Simulation summary

formula, symmetry, case, experimental value, method, remark, result
Sb2AlAs3, P-3m1, -, -, DFT-LDA, -, formation energy -0.05 eV/atom
LaFe2SiP, I4mm, -, -, DFT (PBEsol), -, volume per atom 15.3 Å³ per atom
BaMgOPo, P63mc, +3% biaxial strain in the (0001) plane, -, DFT (PBEsol), without LO-TO splitting, highest phonon wavenumber at q = 0 (without LO–TO splitting) 616 cm^-1
Ba₃AsBr₃, Pm3̄m, -, -, DFT (PBEsol), -, formation energy -1.96 eV/atom
Cd₆HfO₈, Fm3̄m, -, -, HSE06 hybrid DFT, -, unit-cell parameter a 9.392 angstrom; mass density 7.864 g/cm³; mean nearest-neighbor separation 2.231 angstrom
Al₄BP₅, R3m, -, -, PET-OMAD-S (machine-learned potential), -, isotropic shear modulus μ (Hill approximation) 46.26 GPa; polycrystalline Young's modulus (Hill) 118.5 GPa; C11 149.6 GPa; C12 58.68 GPa; C13 50.72 GPa; C33 195.6 GPa
2H-WS2, P63/mmc, +2.25% uniaxial strain along [11-20], "WS2 (P63/mmc): highest zone-centre phonon = 438 cm⁻¹ (at 300 K, by infrared reflectance, on a pressed pellet)", rev-vdW-DF2, without LO-TO splitting, highest phonon wavenumber at q = 0 (without LO–TO splitting) 426 cm^-1
Mg₂Cd₂Hg₂TeS₅, C2, +3% uniaxial strain along [010], -, MACE-MPA-0 (machine-learned potential), -, volume per atom 27.4 Å³ per atom
Al₇As₂Sb₅, R3m, -, -, PET-OMAD-S+D3(BJ) (machine-learned potential), -, isotropic shear modulus μ (Hill approximation) 29.24 GPa; polycrystalline Young's modulus (Hill) 75.19 GPa; C11 102.3 GPa; C12 37.84 GPa; C13 33.38 GPa; C33 112.9 GPa
Sr₄SbPBr₂, I4̄m2, at 1 GPa, -, DD-PBE0, -, calculated minimum direct band gap 2.036 eV
cubic CdS, F4̄3m, +1.5% uniaxial strain along [111], "unstrained CdS (sphalerite, F-43m): band gap = 2.42 eV (298 K)", GW (G0W0@HSE06), -, calculated minimum direct band gap 2.449 eV
Na₂SiSO₆, R3, -, -, DFT (PBEsol), without LO-TO splitting, highest phonon wavenumber at q = 0 (without LO–TO splitting) 888 cm^-1
Ta₅Mo, Cmmm, -, -, r2SCAN meta-GGA, -, electron-phonon coupling constant λ 0.802; mean free path of electrons at 300 K 4.034 nm
Mg₂Zn₂STe₃, Pmm2, +3% uniaxial strain along [100], -, r2SCAN meta-GGA, -, longest center-to-vertex distance in the S coordination polyhedron 2.509 angstrom; average Poisson strain -0.870 %
WRuNi2, I-4m2, -, -, DFT (PBEsol), -, bulk modulus B 294 GPa
Rb₂KTeH, P4/mmm, -, -, SG4, -, CBM effective mass 0.44 m_0
GaAlS₂Se, Cm, -, -, GW (G0W0@HSE06), -, calculated band gap E_g 3.67 eV
ScInS₂, R3̄m, -, -, DFT (PBEsol), -, isotropic shear modulus μ (Hill approximation) 31.70 GPa; polycrystalline Young's modulus (Hill) 79.71 GPa; C11 100.3 GPa; C12 26.54 GPa; C13 32.02 GPa
IrB₂, P6₃/mmc, -, -, r2SCAN meta-GGA, -, formation energy -0.06 eV/atom
ordered Sn₀.₅Ge₀.₅S₂, I4̄, +3% biaxial strain in the (100) plane, -, HSE06 hybrid DFT, -, calculated minimum direct band gap 3.300 eV
FrInSe2, R-3m, -, -, r²SCAN+D3(BJ)-ATM, -, formation energy -0.99 eV/atom
Cd₅ZnTe₂S₂Se₂, Cm, -, -, PET-OMat-S (machine-learned potential), -, transverse acoustic velocity v_T in polycrystalline form 1.757 km/s; elastic-constant Debye temperature T_D 190.2 K
In₂Al₂PBi₃, P4̄m2, -, -, r2SCAN meta-GGA, -, isotropic shear modulus μ (Hill approximation) 23.90 GPa; polycrystalline Young's modulus (Hill) 61.21 GPa; C11 82.03 GPa; C12 21.90 GPa; C13 35.28 GPa; C33 70.08 GPa
Zn₃Ge₃P₃Sb₂As, Cm, -, -, SG4, -, "density of electronic states g(E) within roughly 0.4 eV on either side of the Fermi level 0.080 states/eV per atom; E_mix (ref. ZnGePAs and ZnGePSb, both R3m) -0.473 meV atom⁻¹"